DFT results

When PbGeO3 (R-3) is measured, the volume is 17.08 Å³/atom (293 K, diffraction). Within GGA-PBEsol, cubic perovskite lead metagermanate is found to have a V/N of 11 Å3/atom.
BaSc2TiO6 (space group R32) was studied in r²SCAN (remark: doubtful), where its hole effective mass m_h* harmonically averaged over directions equals 1.653 m₀.
TiVCr₂C₂ (space group P4mm, No. 99) was studied in SevenNet-0 (machine-learned potential), where its B_0 equals 304 GPa.
Experiment gives CdTe (cubic, F-43m) an electron mass of 0.093 m_e. Within r2SCAN+rVV10, wurtzite CdTe (space group P63mc) is found to have a m_e* of 0.09 m₀.